DFT results

MACE-MPA-0 (machine-learned potential) predicts that Sn2Si3C5 (space group Cm) (+1.2% uniaxial strain along [010]) has a volume of 12.7 Å3/atom.
PBE+D3(BJ) predicts that Bi₃Se₄ (space group R-3m, rhombohedral) (uniaxial [1-100] strain of -0.8%) has a volume of 28.3 Å3/atom. As measured, unstrained Bi3Se4 (R-3m) has a volume of 29.67 Å³/atom (diffraction).
PBE+D3(BJ) predicts that Nb₂WMoS₈ (space group Cm, monoclinic) ((100) plane strained biaxially by -3.6%) (remark: doubtful) has a density of states within about 0.4 eV of the Fermi energy of 0.447 states/eV per atom.
HSE06@PBE predicts that SnGeS3Se (space group P1) (+1.5% biaxial strain in the (001) plane) has a calculated energy band gap of 2.91 eV.
DFT-PBE gives KInF₄ (potassium tetrafluoroindate) (space group I-4m2, tetragonal) (at the lattice parameters of KGaF₄) (remark: without LO-TO splitting) a top zone-centre optical mode of 526 1/cm.
MACE-MPA-0 (machine-learned potential) gives SrTiO₃ (strontium titanate) (space group Pm-3m, cubic) (at the lattice parameters of SrHfO₃) a G_H of 66.84 GPa, a VRH-averaged elastic modulus E of 159.9 GPa, a second-order elastic constant C11 of 147.7 GPa, a second-order elastic constant C12 of 57.73 GPa, a second-order elastic constant C44 of 87.14 GPa and an isotropic Poisson ratio (VRH) of 0.196. In experiments on unstrained SrTiO3 (Pm-3m), the shear modulus is 116.8 GPa, the Young's modulus is 285 GPa and the Poisson's ratio is 0.236. In experiments on unstrained SrTiO3 (cubic perovskite, Pm-3m), the C12 is 104 GPa (resonant ultrasound spectroscopy) and the C44 is 122 GPa (single crystal, 300 K, resonant ultrasound spectroscopy). In experiments on unstrained SrTiO3 (cubic, Pm-3m), the C11 is 318.1 GPa (single crystal).
HSE03 predicts that ordered SnS₁.₅Te₀.₅ (space group R-3m, rhombohedral) (uniaxial [11-20] strain of -1%) (remark: doubtful: the step to a band edge, which was taken from another method's bands, may not hold here) has a calculated energy band gap of 0.38 eV.
DFT-PBEsol gives ordered Mg₀.₅Zn₀.₅O (space group Cm, monoclinic) (ε_biax = -3% in the (001) plane, all other strains zero) an average electron effective mass of 0.27 m0.
DFT-PBEsol gives Mn₆GaSn (space group P-6m2, hexagonal) (uniaxial [0001] strain of -0.8%) a density of states within about 0.2 eV of the Fermi energy of 1.431 states/eV per atom, a spin polarisation in the vicinity of the Fermi level of 49.64 %, a largest local magnetic moment (spin contribution) of 1.379 Bohr magnetons, a strain-induced change in total energy of 0.643 meV atom⁻¹ and a uniaxial stress (+ tensile, − compressive) of -2.195 GPa.
PBEsol+D3(BJ) predicts that AlBN₂ (space group P3m1, trigonal) (P = 8 GPa) has a direction-averaged hole mass m_h (harmonic mean) of 0.845 m0.
DFT-PBEsol gives Cu₃Mn₃PSb₂ (space group P3m1, trigonal) a crystallographic density D_x of 6.982 g cm⁻³, a mean nearest-neighbour (NN) spacing of 2.465 Å, a unit-cell edge length a of 4.138 Å, a c lattice constant of 10.10 Å and a ⟨d_NN⟩ (P site, 4-fold coordination) of 2.454 Å.
MEAM (force field) predicts that zinc-blende silicon carbide (uniaxial [001] strain of -1.5%) (remark: without LO-TO splitting) has a top zone-centre optical mode of 1152 1/cm. In the lab, unstrained SiC (3C (zinc blende), F-43m) shows a highest zone-centre phonon of 797.5 cm⁻¹ (292 K, FTIR reflectance).
rev-vdW-DF2 predicts that Sn₄Si₄C₅Ge₃ (space group P3m1, trigonal) (ε_biax = +2.4% in the (0001) plane, all other strains zero) (remark: doubtful) has a strain-induced change in total energy of 13.08 meV atom⁻¹.
DFT (r2SCAN) gives La₃YO₆ (space group Pm, monoclinic) ((001) plane strained biaxially by -1.5%) an average electron effective mass of 1.23 m0.
AM05 gives SnWO₅ (space group C2, monoclinic) an average electron effective mass of 1.24 m0.
PET-OMat-S (machine-learned potential) gives Ge₂Si (space group Fm-3m, cubic) (at the lattice parameters of Ni₂Si) a minimum optical phonon frequency ω_min at the Γ point (imaginary modes negative) of 282.4 1/cm.
DFT-PBEsol gives VMoN₂ (space group P-3m1, trigonal) a density of states within about 0.2 eV of the Fermi energy of 0.465 states/eV per atom and an average electron speed at the Fermi level of 5.011 10⁵ m/s.
DFT-PBE predicts that ordered W₀.₃₇₅Mo₀.₆₂₅N (space group P-3m1, trigonal) (remark: doubtful: the cells may differ in a second way, such as a distortion that only some of them made, so their differences needn't come from the stated change) has a volume of 10.1 Å3/atom.
DFT (LDA) gives Hf5Co4Ni (space group P4/mmm) (+2% biaxial strain in the (001) plane) a calculated energy band gap of 0.00 eV.
PET-OMat-S (machine-learned potential) gives HfWVC2 (space group R3m) a formation energy of -0.45 eV/atom.
DFT-PBE gives ordered Sc₀.₆In₀.₄N (space group R-3m, rhombohedral) (remark: doubtful: it includes the strain energy of another functional's geometry) a formation energy of -1.00 eV/atom.
PBE+D3(BJ) predicts that AlP (aluminum phosphide) (space group R-3m, rhombohedral) (at the lattice parameters of GaP) has a direction-averaged hole mass m_h (harmonic mean) of 0.238 m0.
DFT-PBE gives MnZnSb₂O₇ (space group C2, monoclinic) a minimum optical phonon frequency ω_min at the Γ point (imaginary modes negative) of 31.60 1/cm.
hybrid DFT (HSE06) predicts that LiSrN (space group P42/mmc) has a calculated lowest direct bandgap of 1.708 eV.
GW (G₀W₀@PBE) gives galena (lead sulfide) (uniaxial [001] strain of +1.5%) a calculated energy band gap of 0.67 eV. Measurements on unstrained PbS (Fm-3m) find a band gap of 0.41 eV (powder, diffuse reflectance).
DFT-PBE gives CoSe (space group Fm-3m) (at 3 GPa) a volume of 14.6 Å3/atom. When CoSe (P63/mmc) at ambient pressure is measured, the volume is 15.12 Å³/atom (diffraction).
GLLB-SC predicts that a nanosheet of W₂MoS₃Se₃ (uniaxially strained in-plane by -1.2%, normal to a shortest lattice vector) has a calculated lowest direct bandgap of 2.436 eV.
DFT-PBEsol gives HfSnO₄ (space group Cmmm, orthorhombic) (ε_biax = +1% in the (001) plane, all other strains zero) a strain-induced change in total energy of 3.055 meV atom⁻¹ and an average in-plane stress (tensile positive) of 4.184 GPa.
PET-OMAD-S+D3(BJ) (machine-learned potential) gives KLiZrS3 (space group Cmcm) a volume of 19.9 Å3/atom.
PBE+U predicts that Mn2MoO6 (space group P42/mnm) has a unit-cell edge length a of 4.769 Å and a c lattice constant of 8.861 Å.
PET-OMat-S (machine-learned potential) gives CrW2CN2 (space group Amm2) (+1% uniaxial strain along [100]) a volume of 9.9 Å3/atom.
PBE+D3(BJ) gives SnCuPF (space group P4/mmm, tetragonal) a volume of 17.4 Å3/atom.